Calculated properties

## K2CdSnS4 (C2), I substituting for S (site 2 of 2), 6.25% I
r2SCAN0 results
theoretical energy gap between occupied and unoccupied states: 2.039 eV
net spin magnetization integrated over the cell: 1 Bohr magnetons
largest atomic spin magnetic moment: 0.267 Bohr magnetons

## orthorhombic ordered In₀.₅Ga₀.₁₂₅Al₀.₃₇₅Sb (Fmm2), neutral Al antisite on the In site, vs. pure elements, 32 atoms/cell
r2SCAN+D3(BJ) results
remark: doubtful: it includes the strain energy of another functional's geometry
formation energy: 0.05 eV

## W5Ag2 (C2/m), (110) surface, 8.7 Å film
PET-OMAD-S (machine-learned potential) results
surface energy per unit area: 2.83 J m⁻²

## tetragonal OSb₂Sr₄ (I4mm), (100) surface plane, 12.3 Å thin film
SCAN+rVV10 results
remark: doubtful: it includes the strain energy of another functional's geometry
surface energy per unit area: 0.89 J m⁻²

## tetragonal ordered Hg₀.₂Zn₀.₈S (I4̄)
GW (G0W0 from HSE06) results
theoretical width of the largest electronic gap close to EF: 2.922 eV
theoretical energy gap between occupied and unoccupied states: 2.922 eV

## monoclinic sodium lanthanum yttrium telluride (Na₂LaYTe₄) (P2/m)
HSE06 hybrid DFT results
theoretical energy gap: 1.89 eV

## tetragonal intermetallic La₃Ag₂Zn (P4/mmm)
PET-MAD-S 1.6 (machine-learned potential) results
volume: 27.0 Å^3/atom

## Sr4Mg3 (Cmmm), Ag substituting for Mg, 1 in 12
HSE06 hybrid DFT results
DOS near EF (about ±0.4 eV): 0.882 states/eV per atom

## hexagonal yttrium zinc nitride (YZn₃N₃) (P6₃/mmc)
HSE12s results
theoretical width of the largest electronic gap close to EF: 2.055 eV
theoretical energy gap between occupied and unoccupied states: 2.055 eV

## monoclinic ordered Mg₀.₅Cd₀.₅S₀.₅Se₀.₅ (Pm), Cl substituting for S (next to 3 Cd and 1 Mg), 1 out of 8
HSE06 hybrid DFT results
remark: doubtful: it includes the strain energy of another functional's geometry
substitution energy E_sub: 1.19 eV

## monoclinic intermetallic OsRuRh₈ (P2/m)
optB88-vdW results
DOS near EF (about ±0.4 eV): 1.219 states/eV per atom

## Li4CdP2 (R-3m)
SCAN results
theoretical width of the largest electronic gap close to EF: 0.885 eV
theoretical energy gap between occupied and unoccupied states: 0.885 eV

## silver gold chloride (AgAuCl₄), Pb substituting for Ag in a sheet, 1 out of 6
DFT-LDA results
work function: 6.06 eV

## tetragonal barium magnesium arsenide (BaMg₂As₂) (I4/mmm), (100) surface plane, 17.2 Å thin film
HISS+SOC results
theoretical energy gap: 1.11 eV

## rhombohedral Ag₃NO₃Se (R3c), P substituting for N, 1 out of 4
r2SCAN meta-GGA results
substitution energy E_sub: -1.21 eV

## hexagonal intermetallic ScPt₂Sn (P6₃/mmc), Zn substituting for Sn, 1 out of 8
r2SCAN meta-GGA results
DOS near EF (about ±0.4 eV): 0.436 states/eV per atom

## cubic titanium telluride (Ti₃Te) (Pm3̄m)
DFT-LDA results
remark: doubtful
average Fermi velocity: 2.461 10⁵ m/s

## trigonal barium tin telluride (Ba₂SnTe₃) (P3̄m1)
N12-SX results
theoretical width of the largest electronic gap close to EF: 1.978 eV
theoretical energy gap between occupied and unoccupied states: 1.978 eV

## trigonal Bi₂Ge₂S₅ (P3̄m1), sheet, 2-layer
mTASK results
electron affinity: 4.30 eV

## trigonal europium magnesium antimonide (EuMg₂Sb₂) (P3̄m1), neutral Mg antisite on the Eu site, periodic cell with 30 atoms
DFT (PBEsol) results
spin polarization P close to the Fermi level: 95.89 %
net spin magnetization integrated over the cell: 34.96 Bohr magnetons
largest atomic spin magnetic moment: 6.890 Bohr magnetons

## orthorhombic calcium magnesium sulfide (Ca₂MgS₃) (Immm), (010) surface plane, 13.8 Å thin film
HISS results
theoretical direct gap Eg,dir: 4.328 eV

## tsumgallite (GaHO₂)
HSE06 hybrid DFT results
a-axis lattice constant: 9.785 angstrom
lattice constant b: 2.972 angstrom
c-axis lattice parameter: 4.529 angstrom
ρ: 5.181 g/cm3
mean nearest-neighbour (NN) spacing: 1.399 angstrom
shortest interatomic distance: 0.990 angstrom
experiment: a = 9.791, b = 2.973, c = 4.517 Å (293 K, diffraction, on the paper's own axes), density = 5.23 g/cm³ (orthorhombic, 298 K)

## tetragonal I₂O₂Sr₂Zn (I4/mmm)
MACE-MPA-0+D3(BJ) (machine-learned potential) results
isotropic shear modulus μ (Hill approximation): 26.94 GPa
Young's modulus E in the Hill approximation: 64.43 GPa
second-order elastic constant C11: 95.92 GPa
second-order elastic constant C12: 50.64 GPa
second-order elastic constant C13: 14.16 GPa
second-order elastic constant C33: 32.43 GPa

## Mg4Bi3 (I-43d), neutral C interstitial, 28-atom cell
DFT (PBEsol) results
DOS near EF (about ±0.4 eV): 0.311 states/eV per atom

## cubic lithium copper titanium telluride (LiCu₃TiTe₄) (P4̄3m), neutral Cu monovacancy, vs. pure elements, 36 atoms/cell
r2SCAN+SOC results
remark: doubtful: it includes the strain energy of another functional's geometry
formation energy: 0.75 eV

## post-perovskite GeMgO₃, Ir substituting for Mg, 1 out of 6
HSE06 hybrid DFT results
theoretical width of the largest electronic gap close to EF: 1.632 eV
theoretical energy gap between occupied and unoccupied states: 1.366 eV
net spin magnetization integrated over the cell: 1 Bohr magnetons
largest atomic spin magnetic moment: 0.758 Bohr magnetons
experiment: undoped GeMgO3 (Pbca): optical gap = 5.68 eV (polycrystal, 295 K, diffuse reflectance)

## monoclinic Hf₂S₄Se₂V (C2/m), sheet, 2-layer
rVV10 results
work function: 5.92 eV

## cubic intermetallic IrPdCuGa (F4̄3m), (110) surface plane, 6.3 Å thin film
HSE06 hybrid DFT results
DOS near EF (about ±0.2 eV): 0.455 states/eV per atom

## Ga5Al3N6P2 (Cm), C substituting for P (next to 3 Al and 1 Ga), 1 in 4
DFT (PBEsol) results
DOS near EF (about ±0.4 eV): 0.059 states/eV per atom

## monoclinic ordered HgAl₁.₅Ga₀.₅Se₂ (Cm)
AK13 results
hole eff. mass (directional harmonic avg.): 1.618 mₑ

## rhombohedral intermetallic W₄Mo₃ (R3m), neutral W monovacancy (next to 1 Mo and 7 W), 28-site supercell, μ_Mo at the Mo-rich limit
PET-OMat-S (machine-learned potential) results
formation energy: 3.29 eV

## Ta2VN3 (R32)
DFT (PBEsol) results
volume: 9.9 Å^3/atom